First-principles data

| Formula | Symmetry | System | Theory | Remark | Result | expt. |
|---|---|---|---|---|---|---|
| triclinic potassium iodate | - | I-site Si (site 4 of 4), 25% Si | PBEsol | - | calculated width of the largest electronic gap close to EF 3.163 eV; calculated HOMO-LUMO gap 0.000 eV | undoped KIO3 (P1): optical gap 4.02 eV (single crystal, 298 K, optical absorption edge) |
| r-boron nitride | R3m | neutral vacant B site, 32-atom cell, B-rich | LDA | doubtful: it includes the strain energy of another functional's geometry | formation enthalpy 10.4 eV | - |
| CaCdO2 | P4/mmm | - | LDA | - | calculated width of the largest electronic gap close to EF 0.298 eV; calculated HOMO-LUMO gap 0.298 eV | Cd0.5Ca0.5O (alloy, Fm-3m): optical gap 2.83 eV |
| tetradymite-type Sb2SeTe2 | - | free-standing 2D crystal, 1 layer | r²SCAN+D4 | - | electron affinity (EA) 4.1 eV | - |
| GaNbC2 | P63mc | neutral C vacancy (next to 1 Ga and 3 Nb), 32-atom cell | HSE03 | doubtful: the step to a band edge, which was taken from another method's bands, may not hold here | calculated HOMO-LUMO gap 0.000 eV | - |
| NbMoN2 | P-6m2 | (11-20) face, 4.3 Å film | r2SCAN | - | N(E) within ~0.2 eV of EF 0.546 states/eV per atom | - |
| ordered Ge0.5Si0.5O2 | P21 | - | SevenNet-0+D3(BJ) (machine-learned potential) | - | mean atomic volume 15 Å³/atom | - |
| delafossite copper indium oxide | R-3m | (10-10) face, 3.9 Å film | PBE+D3(BJ) | doubtful: it includes the strain energy of another functional's geometry | γ_surf 1.4 J/m² | - |
| ordered Sn0.5Si4.5C | P3 | - | PBE | - | mean atomic volume 17 Å³/atom | - |
| YSc4N5 | C2/m | (100) face, 4.6 Å film | PBEsol | - | γ_surf 3.3 J/m² | - |
| hcp caesium | - | - | PBE | - | a 5.562 Å; length of lattice vector c 8.809 Å | - |
| InGa2AlP3Sb | Pm | - | PBEsol+D3 | doubtful: it includes the strain energy of another functional's geometry | ΔHf -0.3 eV/atom | - |
| PAsO4 | Pnma | free-standing 2D crystal, 1 layer | PBE+D3(BJ) | - | electron affinity (EA) 4.3 eV | - |
| TaWTe4 | Cm | free-standing 2D crystal, 1 layer | r2SCAN | - | N(E) within ~0.2 eV of EF 0.573 states/eV per atom | - |
| In2ScAlO6 | P-6m2 | neutral Sc vacancy, 40-atom cell, from the pure elements | PBEsol | - | formation enthalpy 13.5 eV | - |
| WMo6 | C2/m | (001) face, 5.2 Å film | PBE | - | nearest-neighbor distance averaged over all atoms 2.551 Å; vertical distance between the film's topmost and bottommost nuclei 4.148 Å; shortest interatomic contact 2.515 Å | - |
| BiSbTe3 | R3m | free-standing 2D crystal, 3 layers | MACE-MPA-0+D3(BJ) (machine-learned potential) | - | cleavage energy 0.5 J/m² | - |
| KI | Immm | Te substituting for I, under -2.25% of biaxial strain in the (110) plane, 12.5% Te | PBEsol | - | calculated width of the largest electronic gap close to EF 2.998 eV; calculated HOMO-LUMO gap 0.000 eV | undoped KI (Fm-3m): band gap 6.34 eV |
| Hf2Ga | I4/mcm | - | PW91 | - | N(E) within ~0.4 eV of EF 0.933 states/eV per atom | - |
| rock-salt magnesium selenide | Fm-3m | (110) face, 9.7 Å film | r²SCAN+D3(BJ) | - | ionization potential (IP) 5.0 eV | - |
| RhCo | P-6m2 | - | PET-OMat-S (machine-learned potential) | - | mean atomic volume 13 Å³/atom | - |
| In5GaAs3P3 | Pm | - | LDA | doubtful: the gap is so narrow that the bands may be crossed or inverted | calculated band gap Eg 0.1 eV | - |
| copper dialuminide | Cmmm | (010) face, 11.6 Å film | PBEsol | - | γ_surf 1.3 J/m² | - |
| CoNiSi4 | R-3m | neutral Ni self-interstitial, 24-atom cell | PBEsol | - | largest host-atom relaxation distance 0.088 Å | - |
| Rh2Al9 | P21/c | (001) face, 8.6 Å film | PBEsol | - | γ_surf 1.7 J/m² | - |
| BiSbSe2Te | R3m | free-standing 2D crystal, 1 layer | HSE06@PBE | - | ionization potential (IP) 5.8 eV | - |
| CdIn | P4/nmm | (110) face, 4.5 Å film | PBEsol | - | WF 4.2 eV | - |
| GaAl2P2N | Imm2 | (100) face, 7.2 Å film | AM05 | - | calculated band gap Eg 0.7 eV | - |
| zinc-blende ZnS | F-43m | (110) face, 7.6 Å film | PBE0@PBE | - | ionization potential (IP) 7.3 eV | ionisation energy 7.5 eV ((110) face, photoemission) |
| TiNbCN | R3m | (11-20) face, 4.6 Å film | r2SCAN | - | WF 3.7 eV | - |
| PdAu4 | C2/m | (001) surface, 12.0 Å film | revPBE | - | WF 4.7 eV | - |
| KSbP2S7 | C2 | neutral Sb-on-S antisite (site 1 of 4), 33-atom cell | PBE | - | mean outward NN displacement Δr around the defect 0.015 Å; largest host-atom relaxation distance 0.446 Å | - |